| Compound | Symmetry | System | Method | Cell volume per atom [Å3/atom] | experimental value |
|---|---|---|---|---|---|
| NpPt | Cmcm | biaxial ε_∥ = +2%, (001) plane | DFT-r2SCAN | 23.6 | - |
| W2Mn3Co | R-3m | - | SevenNet-0 (machine-learned potential) | 12.5 | - |
| MoO3 | P6/mmm | - | PET-OMat-S (machine-learned potential) | 10.9 | MoO3 (Pnma): volume = 12.69 Å³/atom (diffraction) |
| VRe | Imma | - | revTPSS | 13.7 | - |
| C10Br8 | P21/c | - | PBEsol+D3(BJ) | 19.0 | C10Br8 (Pbcn): volume = 20.44 Å³/atom (100 K, diffraction) |
| Mg2GeSe4 | Fd-3m | biaxial ε_∥ = +0.75%, (001) plane | PET-OMat-S (machine-learned potential) | 24.0 | - |
| Pb3ZnS4 | P4/mmm | - | MS-B86bl | 25.1 | - |
| Y2PdZnO6 | R-3 | - | MACE-MPA-0 (machine-learned potential) | 12.3 | - |
| bixbyite In2O3 | - | - | DFT-PBEsol | 13.2 | volume = 12.94 Å³/atom (diffraction) |
| Ga5Sb3S | P63/mcm | - | PET-OMAD-S (machine-learned potential) | 21.6 | - |
| Hg3ZnTe4 | Amm2 | - | MACE-MPA-0 (machine-learned potential) | 35.2 | - |
| CdZn6Se7 | R3m | -0.75% biaxial strain in the (0001) plane | DFT-PBEsol | 22.9 | - |
| AgAuGa2Se4 | I-4 | - | DFT-r2SCAN | 24.7 | - |
| Mo2CoPtAl8 | R3 | -4.5% biaxial strain in the (10-10) plane | PET-OMat-S (machine-learned potential) | 14.3 | - |
| Ga5P3As2 | C2 | - | DFT-r2SCAN | 21.2 | - |
| BaSrH2Br4 | P1 | P1 chemical order, 67% hetero-pairs | PET-OMat-S (machine-learned potential) | 29.6 | - |
| PbGe2Si5 | Pmm2 | -1.2% [001] uniaxial strain | DFT-PBEsol | 22.6 | - |
| MgCd2Zn3Te6 | Cm | -0.75% biaxial strain in the (010) plane | PET-OMat-S (machine-learned potential) | 32.3 | - |
| Mo2O3 | R-3c | +2% [11-20] uniaxial strain | DFT-r2SCAN | 10.6 | - |
| Pd5Cu | P4/mmm | - | TM | 14.2 | - |
| BaF2 | P4/nmm | -0.5% [110] uniaxial strain | DFT-HSE06 | 18.4 | unstrained BaF2 (Fm-3m): volume = 19.86 Å³/atom (diffraction) |
| WGa12 | Im-3 | - | AM05 | 16.4 | - |
| FePd2Se2 | Ibam | -1.6% [010] uniaxial strain | DFT-PBEsol | 15.2 | - |
| C14H12O8S4 | P-1 | +1.2% [100] uniaxial strain | rVV10 | 11.0 | unstrained C14H12O8S4 (P-1): volume = 11.43 Å³/atom (100 K, diffraction) |